Computed values

compound; symmetry; case; method; remark; result; experiment
tetragonal Ga2CuIr2CrTi2; P-4m2, tetragonal; P-4m2 atomic arrangement with 33% mixed pairs; MACE-MPA-0 (machine-learned potential); -; mean atomic volume 14.0 A^3/atom; -
tetragonal Fe2Sr2OSe2F2; I4/mmm, tetragonal; spin polarisation off; DFT (LDA); doubtful: it includes the strain energy of another functional's geometry; energy difference E − E(FM start) 437.6 meV per Fe atom; -
orthorhombic FeY2C; Immm, orthorhombic; -; DFT-PBEsol; -; net magnetic moment μ 0.20 μ_B/atom; -
Fe2PtCo2NiGa2; P-4m2; -; DFT-PBEsol; -; net magnetic moment μ 1.00 μ_B/atom; -
tetragonal barium manganese tungstate; I4/mmm, tetragonal; -; DFT-PBEsol; not the ground state; mean atomic volume 13.5 A^3/atom; -
tetragonal SnAuPd2; P4/mmm, tetragonal; -; DFT (r2SCAN); without LO-TO splitting; ω_max(Γ) 170 1/cm; -
orthorhombic Mg3P2O8; Cmce, orthorhombic; -; B3PW91; -; calculated direct gap Eg,dir 7.772 eV; -
zinc silicate-II; -; under uniaxial strain of -2% in the [001] direction; DFT (LDA); -; electron band mass 0.34 m_0; -
monoclinic SnGeSSe; Pm, monoclinic; +2.25% [100]/[001] shear strain; hybrid DFT (HSE06); -; electron band mass 0.29 m_0; -
tetragonal Ag5CrP; P4/mmm, tetragonal; -; OFR2; not the ground state; net magnetic moment μ 0.64 μ_B/atom; -
SnO2; Fd-3m; -; DFT-PBEsol; -; compression modulus 89 GPa; SnO2 (cassiterite, P42/mnm): bulk modulus = 200 GPa (isothermal)
monoclinic Nb2FeS6; Cm, monoclinic; Cm atomic arrangement with 56% mixed pairs; rVV10; -; ΔHf -0.95 eV per atom; -
trigonal AlNdSi2; P-3m1, trigonal; (0001)-plane biaxial strain: +0.8%; HISS; -; mean atomic volume 20.6 A^3/atom; -
TiNi; P4/nmm; -; GW (G0W0 from PBEsol); -; calculated E_gap 0.00 eV; TiNi (austenite, Pm-3m): band gap = 0 eV (metallic, no gap)
corundum-type gallium(III) oxide; -; -; DFT (r2SCAN); -; mean atomic volume 9.7 A^3/atom; Ga2O3 (C2/m): volume = 10.44 Å³/atom (273 K, diffraction)
Pd; Fm-3m; -; DFT (r2SCAN); -; "mean density of states in a window of roughly ±0.2 eV centred on EF 2.184 states/eV per atom; average electron speed at the Fermi level 2.894 10⁵ m/s"; -
kesterite Cu2ZnSnSe4; I-4; -; rev-vdW-DF2; -; calculated E_gap 0.00 eV; band gap = 1.0 eV
orthorhombic Ga5InP6; Pmm2, orthorhombic; -; DFT-PBEsol; -; "hole effective mass (harmonic mean over directions) 0.231 m_0; Voigt–Reuss–Hill shear modulus 48.66 GPa; Young's modulus (Voigt–Reuss–Hill average) 121.8 GPa; Poisson's ratio (Hill) 0.251; empirically estimated Vickers hardness 7.347 GPa"; -
monoclinic Si3TeO8; C2, monoclinic; -; hybrid DFT (HSE06); -; "calculated direct gap Eg,dir 5.558 eV; hole effective mass (harmonic mean over directions) 2.338 m_0"; -
trigonal NiPt2Zr3Ge3; P3m1, trigonal; (11-20)-plane biaxial strain: +0.5%; hybrid DFT (HSE06); -; strain along the (11-20) plane normal -0.398 %; -
tetragonal Ga2AgNaSe4; I-42m, tetragonal; -; HSE12s; -; calculated E_gap 1.57 eV; -
rhombohedral vanadium diselenide; R3m, rhombohedral; P = 0.5 GPa; r2SCAN+D3(BJ); -; mean atomic volume 20.0 A^3/atom; -
tetragonal copper aluminum ditelluride; P42/m, tetragonal; -; DFT-PBEsol; -; "hole effective mass (harmonic mean over directions) 0.604 m_0; Voigt–Reuss–Hill shear modulus 4.55 GPa; Young's modulus (Voigt–Reuss–Hill average) 12.03 GPa; second-order elastic constant C11 18.67 GPa; second-order elastic constant C12 14.67 GPa"; -
Al2SnS4; Cmcm; -; DFT (r2SCAN); -; mean atomic volume 18.9 A^3/atom; -